First-principles data

| compound | symmetry | case | theory | remark | result | experimental value |
|---|---|---|---|---|---|---|
| NbMoCu2Al4 | C2 | - | DFT (LDA) | doubtful: it includes the strain energy of another functional's geometry | energy relative to the P-4m2 order -4.660 meV/atom | - |
| Sc3InO | Pm-3m | +1% uniaxial deformation along [111] | DFT-r2SCAN | - | density of states within about 0.2 eV of the Fermi level 0.669 states/eV per atom; energy relative to the unstrained cell 0.891 meV/atom; uniaxial stress, positive in tension 1.690 GPa | - |
| AuSnSb | P3m1 | - | r2SCAN-L | - | formation energy -0.02 eV per atom | - |
| CdMg3S3Se | Pmm2 | - | DFT-r2SCAN | - | formation energy -1.39 eV per atom | - |
| Cd3HgS2Te2 | R3m | - | Stillinger-Weber (force field) | - | volume 29.1 Å³ per atom | - |
| Sn2O | P4_2/mnm | - | rMS-RPBEl | - | volume 21.0 Å³ per atom | - |
| LuScSi | I4/mmm | under biaxial strain of -1% in the (001) plane | DFT-r2SCAN | - | volume 21.4 Å³ per atom | - |
| CdCu4S5 | I-4 | - | DFT-HSE06 | - | density of states within about 0.2 eV of the Fermi level 0.501 states/eV per atom | - |
| MnCo7 | Fm-3m | 6 GPa | DFT-r2SCAN | - | density of states within about 0.2 eV of the Fermi level 0.603 states/eV per atom; spin polarisation near the Fermi level -56.16 %; largest spin moment on one atom 3.317 μB | - |
| Au3Cu4Si | P4/mmm | - | PET-OMat-S (machine-learned potential) | - | bulk modulus 131 GPa | - |
| C2HgN2O2 | Cmce | 3 GPa | CAM-B3LYP | - | calculated smallest direct gap 7.952 eV | C2HgN2O2 (Cmce) at ambient pressure: optical gap 4.4 eV (optical measurement) |
| SrCaAg2AsP | P-3m1 | under biaxial strain of +1.5% in the (0001) plane | DFT-r2SCAN | - | volume 23.3 Å³ per atom | - |
| InBiSb2S3Te3 | Pm | - | mTASK | - | hole mass (harmonic mean over directions) 0.391 m_e; median energy of the optical transitions 2.998 eV | - |
| CaMgS2 | Pmmn | - | MACE-MPA-0 (machine-learned potential) | - | formation energy -1.64 eV per atom | - |
| CuVO3 | Im-3 | under biaxial strain of -2% in the (001) plane | DFT-r2SCAN | doubtful | energy relative to the unstrained cell 12.44 meV/atom | - |
| Be2Zn3S5 | R3m | 10 GPa | DFT-r2SCAN | - | lattice constant a 3.540 Å; lattice constant c 43.94 Å; density 3.911 g/cm³; mean distance to the nearest neighbour 2.142 Å; shortest distance from Zn to its first shell of neighbours 2.225 Å; longest distance from Zn to its first shell of neighbours 2.245 Å | - |
| ScWO4 | I4_1/a | - | DFT-r2SCAN | - | formation energy -2.79 eV per atom | - |
| Zr4Pd5In | P4/mmm | - | DFT-HSE06 | - | calculated band gap 0.00 eV | - |
| CsLaPb2O6 | P4/mmm | - | SevenNet-0 (machine-learned potential) | - | shear modulus (Hill average) 54.78 GPa; Young's modulus (Hill average) 139.8 GPa; elastic constant C11 189.5 GPa; elastic constant C12 59.45 GPa; elastic constant C13 58.94 GPa; elastic constant C33 204.4 GPa | - |
| Fe3CuO | Pm-3m | - | DFT-PBEsol | - | volume 10.6 Å³ per atom | - |
| InSb | Cmcm | 4 GPa | AM05 | - | density of states within about 0.4 eV of the Fermi level 0.363 states/eV per atom | - |
| In3PAsSb | P3m1 | - | PET-OMat-S (machine-learned potential) | - | volume 30.8 Å³ per atom | - |
| HfSeHBr | R3m | - | vdW-DF2 | - | hole mass (harmonic mean over directions) 0.802 m_e; shear modulus (Hill average) 17.67 GPa; Young's modulus (Hill average) 45.49 GPa; elastic constant C11 123.2 GPa; elastic constant C12 40.85 GPa | - |
| MnCoAl2 | P4/mmm | - | LDA+SOC | - | net magnetic moment 0.36 μB per atom | - |